Computed values

With DFT-HSE06, we obtain for W6Os7 [R-3m] a calculated band gap E_g of 0.00 eV.
Calculations on Ta2SnS6 [P-1] with r2SCAN+D3(BJ) yield a calculated band gap E_g of 0.00 eV.
Calculations on tetragonal CuAuAl2Se4 [I-4] with DFT-HSE06 yield a calculated band gap E_g of 1.77 eV.
With N12-SX, we obtain for monoclinic Ru2GeSi [P2_1] a calculated band gap E_g of 0.75 eV. Experiment gives RuSi0.5Ge0.5 (alloy, P213) a band gap of 0.2 eV (electrical transport).
Calculations on trigonal ScHfTaO6 [P-31c] with DFT-r2SCAN yield a calculated band gap E_g of 3.99 eV.
Calculations on rhombohedral HfTi2Cr2N5 [R3m] (R3m order with 30% unlike pairs) with HSEsol (remark: not the ground state) yield a calculated band gap E_g of 0.00 eV.
Calculations on orthorhombic Sc3Fe2RuSi3 [Amm2] (-2.4% biaxial strain in the (001) plane) with DFT-PBEsol yield a calculated band gap E_g of 0.00 eV.
Calculations on Ti2WPt3 [P3m1] (at 12 GPa) with PBEsol+DMFT yield a calculated band gap E_g of 0.00 eV.
With rVV10, we obtain for C2H12B2N2 [P21/c] a calculated band gap E_g of 5.98 eV.
Calculations on rhombohedral Hf2ZrN2 [R3m] (at 2.5 GPa) with LAK yield a calculated band gap E_g of 0.00 eV.
With DD-PBE0, we obtain for orthorhombic LiNCO [Cmcm] a calculated band gap E_g of 8.69 eV.
Calculations on tetragonal MgZrIrRh [P-42m] with DFT-HSE06 yield a calculated band gap E_g of 0.00 eV.
Calculations on cubic CuZr [Pm-3m] with DFT-r2SCAN yield a calculated band gap E_g of 0.00 eV.
Calculations on HfZrW2C2N2 [C2/m] (on the lattice of HfZrTi2C2N2) with DFT-HSE06 yield a calculated band gap E_g of 0.00 eV.
With DFT-HSE06, we obtain for monoclinic Cu2In2S3Te [C2] a calculated band gap E_g of 1.18 eV.
With DFT-HSE06, we obtain for 33R-SiC [R3m] (at 8 GPa) a calculated band gap E_g of 2.92 eV. When SiC (33R, R3m) at ambient pressure is measured, the band gap is 3.0 eV (4.2 K).
Calculations on monoclinic Lu2Br5 [P2_1/m] (+1.5% uniaxial strain along [010]) with HISS yield a calculated band gap E_g of 0.00 eV.
With evGW0@r2SCAN, we obtain for tetragonal Ga2Se2Te [I4_1md] (-0.75% biaxial strain in the (001) plane) a calculated band gap E_g of 3.11 eV.
Calculations on CaNbVO6 [Cm] (+3% shear strain between [010] and [100]) with Hartree-Fock yield a calculated band gap E_g of 12.50 eV.
With SG4, we obtain for rhombohedral ScZrP2 [R-3m] a calculated band gap E_g of 0.00 eV.
Calculations on trigonal Sr3Sc2TiO9 [P-3m1] with DFT-r2SCAN yield a calculated band gap E_g of 0.00 eV.
Calculations on tetragonal Y4CGa2 [I4/mmm] (on the lattice of Y4CSn2) with DFT-HSE06 yield a calculated band gap E_g of 0.00 eV.
With PBEsol+D3(BJ), we obtain for monoclinic C14H8S2 [P2_1/c] a calculated band gap E_g of 2.57 eV. As measured, it has an optical gap of 3.25 eV (powder, absorption edge in diffuse reflectance).
Calculations on triclinic AlPO2Se2 [P1] with DFT-HSE06 yield a calculated band gap E_g of 3.52 eV.